Simulation summary

Calculations on CsKScBiS₄ [P2/m] with DFT (PBEsol) yield a bulk modulus of 47 GPa.
Calculations on Fr₂AsIBr₄ [I4mm] with MS0 yield a volume of 44 Å³ per atom.
Calculations on VMo [Pm-3m] with LAK yield a volume of 15 Å³ per atom.
Calculations on MoV₂N [C2/m] with PET-OMat-S (machine-learned potential) yield a shear modulus (Hill average) of 102.4 GPa, a Young's modulus (Hill average) of 268.2 GPa, a Poisson's ratio (Hill average) of 0.310, a longitudinal speed of sound in a polycrystal of 7.093 km/s, a transverse speed of sound in a polycrystal of 3.725 km/s and an elastic Debye temperature of 543.0 K.
Calculations on YCu₄Al₂ [I4/mmm] with hybrid DFT (HSE06) yield a density of states within about 0.2 eV of the Fermi level of 0.277 states/eV per atom.
With PET-OMat-S (machine-learned potential), we obtain for AlCu [Cmcm] a volume of 14 Å³ per atom. As measured, AlCu (C2/m) has a volume of 14.03 Å³/atom (diffraction).
Calculations on GaAl₃As₄ [Pm] with WC yield a calculated band gap of 1.1 eV. Experiment gives Ga0.25Al0.75As (alloy, F-43m) a band gap of 2.0 eV (300 K, indirect, Schottky barrier photoresponse).
Calculations on Hf₂SiB₆ [P6/mmm] with TM yield a volume of 9 Å³ per atom.